[HSE06+D3] CrC6O6 (Pnma) (remark: D3 may have made this false): theoretical band-gap energy = 4.8 eV
[DFT-LDA] tetragonal Re2Al (I4/mmm, tetragonal): unit cell dimension a = 2.954 angstrom, unit-cell parameter c = 9.517 angstrom; vs experiment: a = 2.98, c = 9.58 Å (powder)